First-principles data

tetragonal intermetallic LuScZnIn in I4/mmm; PBEsol; longitudinal wave speed cL in a polycrystal 4.009 km s⁻¹; isotropic aggregate VS 2.223 km s⁻¹; θD from elastic constants 267.8 K
TiZnAl2 in I4/mmm; SevenNet-l3i5 (machine-learned potential); Hill-averaged shear modulus GH 36.71 GPa; E_VRH 98.16 GPa; c11 141.0 GPa; c12 120.0 GPa; c13 56.29 GPa; c33 161.7 GPa
rhombohedral lead molybdenum oxide Pb3MoO6 in R-3; MS1 (remark: doubtful: it includes the strain energy of another functional's geometry); enthalpy of formation -1.4 eV atom⁻¹
orthorhombic barium lithium silver phosphide Ba4Li3AgP4 in Imm2; PBEsol; longitudinal wave speed cL in a polycrystal 4.463 km s⁻¹; isotropic aggregate VS 2.679 km s⁻¹; θD from elastic constants 302.9 K
HfSnO4 in I41/a; PBEsol; ω_max(Γ) of the simulation cell 714.2 cm⁻¹
monoclinic Cs2Rb2HFBr2 in P2/m; r²SCAN; computed band gap Eg 3.8 eV
tetragonal Hg5S4Te in I-4m2; HSE06 (remark: doubtful: it includes the strain energy of another functional's geometry); enthalpy of formation -0.2 eV atom⁻¹
monoclinic BaBi2S3O3 in Cm; PBEsol; enthalpy of formation -0.9 eV atom⁻¹
orthorhombic Ge3SiO8 in Immm; B3LYP+SOC; computed band gap Eg 4.7 eV
cubic AlN in F-43m, +3% biaxial strain in the (001) plane; mBEEF; average volume per atom 11 Å³ per atom; vs experimental value: unstrained AlN (P63mc): volume 10.43 Å³/atom (diffraction)
YCuOTe in P4/nmm, at 5 GPa; PET-OMat-S (machine-learned potential); lowest optical-branch frequency at the BZ center (negative for an imaginary mode) 66.15 cm⁻¹
MgZn2CdS2Se2 in Pm; DSH; computed Eg (direct) 3.249 eV